Ge6Si5Sn (Pmm2)
functional: GLLB-SC
CBM effective mass: 0.27 mₑ

ordered Sn0.75Ge0.25O (Cm)
functional: rVV10
remark: doubtful
minimum distance from Ge to its nearest neighbors: 1.962 Å

F7HMgSr3 (Amm2)
functional: DFT (PBEsol)
theoretical density: 4.021 g/cm³
average nearest-neighbor distance: 2.308 Å
lattice constant a: 4.004 Å
unit-cell parameter b: 7.777 Å
lattice constant c: 11.17 Å
average distance from the Mg site to its 8 nearest neighbors: 2.275 Å

MnTe (P63/mmc)
functional: DFT (PBEsol)
average volume per atom: 21.5 Å³/atom
experiment: volume = 25.08 Å³/atom (diffraction)